Computed values

According to HSE, PtNiRu2 intermetallic (P4/mmm, tetragonal) has an electronic DOS in a window of about ±0.4 eV centered on the Fermi energy of 0.998 states/eV per atom and an ω_max(Γ) of the simulation cell of 244.7 1/cm.
According to r²SCAN, Lu3Bi2SbO6 (C2/m) has an ω_max(Γ) of the simulation cell of 568.8 1/cm and an alloy formation enthalpy from the R-3m parent compounds LuBiO2 and LuSbO2 of 0.886 meV atom⁻¹.
At the GGA-PBEsol level, Ti2Si (I4/mcm) shows a cell volume per atom of 15 A^3/atom.
According to TM, InAl2SbAs2 (P3m1) has a direction-averaged hole mass m_h (harmonic mean) of 0.185 m_0.
At the GGA-PBEsol level, Li2SrCaAs2 (P-3m1) (remark: doubtful) shows a ⟨ε_∞⟩ of 9.434 and a direction-averaged n(0) of 3.071.
At the HSEsol level, HgHfPd intermetallic (P4/nmm, tetragonal) shows a cell volume per atom of 19 A^3/atom.
At the r²SCAN level, B2 AuMg ((001)-plane biaxial strain: +1.5%) shows a lowest zone-centre optic mode frequency (negative when imaginary) of 193.8 1/cm.
According to MS2, barium dioxide (Immm, orthorhombic) has a cell volume per atom of 19 A^3/atom. Experiment gives BaO2 (I4/mmm) a volume of 16.33 Å³/atom (diffraction).
According to HSE, Sr2SnPbO6 (Cm) has an ω_max(Γ) of the simulation cell of 673.8 1/cm and an alloy formation enthalpy from the C2/m parent compounds SrSnO3 and SrPbO3 of 2.612 meV atom⁻¹.
At the OFR2 level, CuAlSe2 (P3m1) shows a computed energy band gap of 0.0 eV. Experimentally, CuAlSe2 (chalcopyrite, I-42d) has a band gap of 2.67 eV.
At the MGGAC level, BiGaO2S (P4mm, tetragonal) shows a conduction-band effective mass of 0.32 m_0.
According to r²SCAN, BaMg4Ga2Pb intermetallic (P4/mmm, tetragonal) has a computed energy band gap of 0.0 eV.